| compound | symmetry | case | method | remark | result | experiment |
|---|---|---|---|---|---|---|
| YPO4 | #14 | - | Boltzmann equation in r2SCAN | - | wave-like tunneling fraction of the lattice thermal conductivity at 300 K from the Boltzmann transport equation with r2SCAN 11.50 %; highest-to-lowest directional ratio of lattice thermal conductivity κl at 300 K obtained by solving the BTE with r2SCAN force constants 1.18; lowest directional κL at 300 K (r2SCAN, phonon BTE) 3.36 W m⁻¹ K⁻¹; mean fractional phonon linewidth at T = 300 K from r²SCAN Boltzmann transport calculations 1.77 %; lattice thermal conductivity (κxx + κyy + κzz)/3 at 300 K in r2SCAN 3.71 W m⁻¹ K⁻¹ | YPO4 (I41/amd): thermal conductivity 12.02 W/(m K) (polycrystal, 98% dense, 293 K, from thermal diffusivity and specific heat) |
| defect chalcopyrite HgGa2S4 | - | - | r2SCANh | - | total magnetic moment per atom 0.0 μ_B/atom | - |
| Ag2In2SeS3 | #5 | - | rev-vdW-DF2 | - | theoretical bandgap 0.1 eV | - |
| Hf2ZrN2 | R-3m | - | DFT-r2SCAN | - | formation energy from the elements -1.6 eV per atom | - |
| KGdTe2 | #166 | - | DFT-HSE06 | - | theoretical Eg (direct) 2.00 eV; theoretical SOC-corrected band gap 1.74 eV | - |
| PuBi2 | #63 | (131) facet | r2SCAN+rVV10 | - | surface energy 0.8 J/m2 | - |
| spinel CuRh2S4 | #227 | - | DFT-r2SCAN | - | vF (rms) 1.74 10⁵ m/s; intraband plasma frequency for a-axis polarisation 1.88 eV; b-axis plasma frequency 1.88 eV; ωp (E ∥ c) 1.88 eV | - |
| ZrO2 | #29 | (100) facet | r2SCAN+rVV10 | perhaps lowered by a distortion | surface energy 1.7 J/m2 | ZrO2 (monoclinic, P21/c): mean surface energy 3.4 J/m² (surface enthalpy, anhydrous surface, averaged over facets, calorimetry on nanoparticles) |
| LaHg2Te | #63 | (111) facet | r2SCAN+rVV10 | - | work function φ 3.4 eV | - |
| NiTeO4 | #14 | - | HSE06, on the structure from r2SCAN+U, of the electrons alone, at long wavelengths | - | n (HSE06) 2.073; HSE06 birefringence 0.090 | - |
| Sn5Te6 | #166 | - | Boltzmann equation in the hybrid HSE06+D3 | without scattering by electrons; metallic, and in good metals electrons carry most of the heat; the lattice part leaves out scattering by electrons, so may be too high | κe at 300 K (Wiedemann–Franz, r2SCAN) 6.70 W m⁻¹ K⁻¹; orientation-averaged phonon thermal conductivity at 300 K calculated with the HSE06 hybrid functional 2.64 W m⁻¹ K⁻¹ | - |
| CdAsP | I212121 | - | DD-r2SCANH with spin-orbit coupling | - | theoretical bandgap 1.2 eV | - |